Computed values

Sc$_4$AsTe$_3$ (space group Cmmm) was studied in HSE (remark: doubtful: it includes the strain energy of another functional's geometry), where its heat of formation equals -1.38 eV/atom.
Within vdW-DF3-opt2, ScRh (space group P4/mmm) is found to have a heat of formation of -1.06 eV/atom. Experiment gives ScRh (Pm-3m) a formation enthalpy of -189 kJ/mol (powder, direct synthesis calorimetry).
Within HSE, CoRh6Ni (space group I4/mmm) (remark: doubtful: it includes the strain energy of another functional's geometry) is found to have a heat of formation of -0.04 eV/atom.
Cs2UO2Br4 (space group C2/m) was studied in MACE-MPA-0 (machine-learned potential), where its heat of formation equals -2.25 eV/atom.
Within MACE-MPA-0 (machine-learned potential), Ru$_3$Ni$_2$Co$_2$ (space group C2/m) is found to have a heat of formation of 0.15 eV/atom.
Within PBEsol+D3, Cu$_2$I$_4$BrCl (space group Pm) is found to have a heat of formation of -0.50 eV/atom.
Within r²SCAN, CaIrAlO6 (space group P-31c) is found to have a heat of formation of -1.95 eV/atom.
Within AM05, Pb$_3$Hg$_2$Te$_5$ (space group R$\bar{3}$m) (remark: doubtful: it includes the strain energy of another functional's geometry) is found to have a heat of formation of -0.22 eV/atom.
SrCd$_2$N$_2$ (space group P$\bar{3}$m1) was studied in PET-MAD-S 1.6 (machine-learned potential), where its heat of formation equals -0.16 eV/atom.
ZrTaTi$_2$V$_2$Ru$_2$ (space group P$\bar{4}$m2) was studied in GGA-PBEsol, where its heat of formation equals -0.25 eV/atom.
BaCa$_2$Sn (space group Cmcm) was studied in AM05 (remark: doubtful: it includes the strain energy of another functional's geometry), where its heat of formation equals -0.44 eV/atom.
Within HSE, Fe$_2$Co$_3$Ga (space group C2/m) is found to have a heat of formation of -0.30 eV/atom.
Within OFR2, Pd2AuTe6 (space group P-31c) (remark: doubtful: it includes the strain energy of another functional's geometry) is found to have a heat of formation of -0.26 eV/atom.
Within MACE-MPA-0 (machine-learned potential), NiCu$_2$ (space group Cmcm) is found to have a heat of formation of 0.02 eV/atom.
Within AM05, YMgAl$_4$ (space group F$\bar{4}$3m) is found to have a heat of formation of -0.25 eV/atom.
Within SevenNet-l3i5+D3(BJ) (machine-learned potential), ScGaAl2O6 (space group P-3m1) is found to have a heat of formation of -2.90 eV/atom.
Within r²SCAN, InGeBi (space group Cm) is found to have a heat of formation of 0.18 eV/atom.
Within PET-OMAD-S (machine-learned potential), In$_3$P$_2$As (space group P$\bar{4}$m2) (P$\bar{4}$m2-ordered, unlike-pair fraction 44%) is found to have a heat of formation of -0.20 eV/atom.
Within r2SCAN+D3(BJ), Sn$_3$Si$_6$C (space group Imm2) (remark: doubtful: it includes the strain energy of another functional's geometry) is found to have a heat of formation of 0.37 eV/atom.
HfZrAg8 (space group C2/m) was studied in LDA (remark: doubtful: it includes the strain energy of another functional's geometry), where its heat of formation equals -0.05 eV/atom.
YNiAu4 (space group F-43m) was studied in r²SCAN, where its heat of formation equals -0.24 eV/atom.
As$_3$SeS$_2$Cl$_3$ (space group P1) (P1-ordered, unlike-pair fraction 53%) was studied in HSE06+D3(BJ) (remark: doubtful: it includes the strain energy of another functional's geometry), where its heat of formation equals -0.37 eV/atom.
LaYScAlO6 (space group R3) was studied in LDA (remark: doubtful: it includes the strain energy of another functional's geometry), where its heat of formation equals -3.79 eV/atom.
half-Heusler HfPtPb (space group F$\bar{4}$3m) was studied in HSE, where its heat of formation equals -0.87 eV/atom.